Calculations on monoclinic HfTiMo2Si4 (Pm, no. 6) with GGA-PBEsol yield a lattice constant a of 4.885 Å, a lattice constant b of 3.967 Å, a lattice constant c of 6.109 Å, a density of 7.443 g/cm³, a mean distance to the nearest neighbour of 2.531 Å and a β of the conventional cell of 90.81 °.
With PBE+D3(BJ), we obtain for rhombohedral BiAlO3 (R3m, no. 160) a density of 7.277 g/cm³, a mean distance to the nearest neighbour of 2.097 Å, a lattice constant a of 3.179 Å, a lattice constant c of 22.21 Å and a mean distance from the Bi site to its 4 nearest neighbours of 2.232 Å. Experiment gives BiAlO3 (perovskite, R3c) a density of 8.201 g/cm³ (from unit-cell volume).
Calculations on A15 V3Si (Pm-3n) with DFT-LDA yield a volume of 12 Å³/atom. Measurements on it find a volume of 13.15 Å³/atom (diffraction).
Calculations on rhombohedral ordered Ge0.125Si0.875 (R3m, no. 160) with revTPSS yield a hole mass (harmonic mean over directions) of 0.211 m_e.
Calculations on monoclinic ordered Sn0.5Ge0.5Se (Cm, no. 8) with GW (G₀W₀@PBE) (remark: doubtful: the gap is so narrow that the bands may be crossed or inverted) yield a calculated band gap of 0.0 eV.
With GGA-PBE, we obtain for tetragonal CaPbHf2O6 (P4/mmm, no. 123) (remark: doubtful: it includes the strain energy of another functional's geometry) a formation energy of -2.9 eV/atom.
Calculations on Ge2InSbTe5 (P3m1) with DFT-LDA yield a density of states within about 0.2 eV of the Fermi level of 0.337 states/eV per atom.
With SevenNet-0 (machine-learned potential), we obtain for tetragonal ordered Sn0.1Si0.4Ge0.5 (I-4m2, no. 119) a volume of 23 Å³/atom.
With rev-vdW-DF2, we obtain for WMoO6 (Pmc21) (+1.5% biaxial strain in the (001) plane, other dimensions held) a hole mass (harmonic mean over directions) of 1.839 m_e, an energy relative to the unstrained cell of 5.006 meV/atom and a mean in-plane stress, positive in tension of 4.467 GPa.
Calculations on Ba2ZrPbO6 (Fm-3m) with MACE-MPA-0 (machine-learned potential) yield a shear modulus (Hill average) of 66.71 GPa, a Young's modulus (Hill average) of 170.9 GPa, an elastic constant C11 of 230.0 GPa, an elastic constant C12 of 79.69 GPa, an elastic constant C44 of 61.60 GPa and a Poisson's ratio (Hill average) of 0.281.
Calculations on tetragonal Li2ClF (P4/mmm, no. 123) with GGA-PBE yield a shear modulus (Hill average) of 26.51 GPa, a Young's modulus (Hill average) of 65.50 GPa, an elastic constant C11 of 82.75 GPa, an elastic constant C12 of 10.53 GPa and an elastic constant C13 of 26.60 GPa.
With MACE-MPA-0 (machine-learned potential), we obtain for cubic Zr3N4 (I-43d, no. 220) a bulk modulus of 65 GPa. In experiments on Zr3N4 (cubic (c-Zr3N4), I-43d), the bulk modulus is 219 GPa.
With MS2, we obtain for monoclinic HfTa3C4 (C2/m, no. 12) a density of states within about 0.2 eV of the Fermi level of 0.281 states/eV per atom.
Calculations on orthorhombic ordered Ba0.5Sr0.5Al4 (Cmmm, no. 65) with MACE-MPA-0 (machine-learned potential) yield a volume of 23 Å³/atom.
Calculations on PbSrTi2O6 (P4mm) with r2SCAN meta-GGA yield a volume of 12 Å³/atom.
With HSE06@PBE, we obtain for tetragonal BaPbSn2O6 (P4/mmm, no. 123) a calculated band gap of 2.9 eV.